{"formula": "Ir2BC3", "sg": "Fmm2", "xc": "HSE06", "volume [Å³ per atom]": 8.8}
{"formula": "Pb5SrSe6", "sg": "C2/m", "xc": "PET-OMat-S (machine-learned potential)", "volume [Å³ per atom]": 30.3}
{"formula": "Ti2GeAs3", "sg": "P-4m2", "xc": "r²SCAN+rVV10", "volume [Å³ per atom]": 16.6}
{"formula": "AlIr4Ti5", "sg": "P4/mmm", "xc": "HSE06", "volume [Å³ per atom]": 15.0}
{"formula": "MoCu2", "sg": "I4/mmm", "xc": "r2SCAN", "volume [Å³ per atom]": 12.9}
{"formula": "ordered Cd0.4Zn0.6Te", "sg": "I-4m2", "xc": "revTPSS", "volume [Å³ per atom]": 30.7}
{"formula": "AgFe8", "sg": "I4/mmm", "xc": "PBEsol", "volume [Å³ per atom]": 11.8}
{"formula": "Al2Mg6Sr", "sg": "P4/mmm", "case": "+1.5% biaxial strain in the (001) plane", "xc": "r2SCAN", "volume [Å³ per atom]": 24.4}
{"formula": "chalcopyrite SnCdP2", "sg": "I-42d", "case": "+3% biaxial strain in the (001) plane", "xc": "SevenNet-l3i5 (machine-learned potential)", "volume [Å³ per atom]": 26.9}
{"formula": "CrPd2O6", "sg": "C2/m", "case": "spins ferromagnetic", "xc": "rev-vdW-DF2", "volume [Å³ per atom]": 11.4}
{"formula": "CuOsSc2", "sg": "P4/mmm", "xc": "LDA", "volume [Å³ per atom]": 16.0}
{"formula": "ZrYBa2O6", "sg": "C2/m", "case": "at 20 GPa", "xc": "PBEsol", "volume [Å³ per atom]": 13.7}
{"formula": "C2ClNO", "sg": "P-1", "case": "at 0.5 GPa", "xc": "r²SCAN+D3(BJ)", "volume [Å³ per atom]": 16.1}
{"formula": "RbSbTe2", "sg": "R3m", "xc": "vdW-DF2", "volume [Å³ per atom]": 42.5}
{"formula": "C6H6In2F2Se4", "sg": "P-1", "case": "at 1 GPa", "xc": "PET-OMAD-S+D3(BJ) (machine-learned potential)", "volume [Å³ per atom]": 14.3}
{"formula": "Sn5Ag2", "sg": "C2/m", "xc": "PBEsol", "volume [Å³ per atom]": 23.5}
{"formula": "LuAl3La2O9", "sg": "P3m1", "xc": "HSE06", "volume [Å³ per atom]": 12.0}
{"formula": "IrPtGeSi", "sg": "Pm", "case": "-1.5% biaxial strain in the (010) plane", "xc": "rev-vdW-DF2", "volume [Å³ per atom]": 15.4}
{"formula": "Ni6Nb7", "sg": "R-3m", "xc": "PET-OMAD-S (machine-learned potential)", "volume [Å³ per atom]": 14.1}
{"formula": "Ga5Fe", "sg": "I4/mcm", "xc": "PET-OMat-S (machine-learned potential)", "volume [Å³ per atom]": 16.3}
{"formula": "hexagonal ZnS", "xc": "AM05", "volume [Å³ per atom]": 19.4, "experiment": "volume 19.81 Å³/atom (diffraction)"}
{"formula": "ordered RbMo0.5W0.5Cl6", "sg": "R-3m", "case": "+4.5% biaxial strain in the (0001) plane", "xc": "r2SCAN", "volume [Å³ per atom]": 30.3}
{"formula": "Cu3AgCo", "sg": "R3m", "case": "-1% biaxial strain in the (0001) plane", "xc": "MACE-MPA-0 (machine-learned potential)", "volume [Å³ per atom]": 13.0}
{"formula": "La2PbI2", "sg": "R-3m", "case": "+1% biaxial strain in the (001) plane", "xc": "r²SCAN+rVV10", "volume [Å³ per atom]": 41.0}
{"formula": "CaO2", "sg": "I4/mmm", "case": "at 12 GPa", "xc": "LDA", "volume [Å³ per atom]": 10.2}
{"formula": "Sn2ZrS6", "sg": "P-31m", "xc": "vdW-DF", "volume [Å³ per atom]": 25.6}
{"formula": "Ru7V", "sg": "Fm-3m", "xc": "r2SCAN", "volume [Å³ per atom]": 13.5}
{"formula": "NiPt2PdGe2", "sg": "P3m1", "case": "at 3 GPa", "xc": "r2SCAN", "volume [Å³ per atom]": 14.8}
{"formula": "NbWCo10", "sg": "P312", "case": "at 1.5 GPa", "xc": "optPBE-vdW", "volume [Å³ per atom]": 11.6}
{"formula": "HfK2PoO6", "sg": "Fm-3m", "xc": "r2SCAN", "volume [Å³ per atom]": 13.8}
{"formula": "AlRh2Mn2Ti2Ge", "sg": "P-4m2", "xc": "r2SCAN", "volume [Å³ per atom]": 13.2}
{"formula": "ordered GaSb0.5As0.5", "sg": "Cm", "xc": "r2SCAN", "volume [Å³ per atom]": 25.8}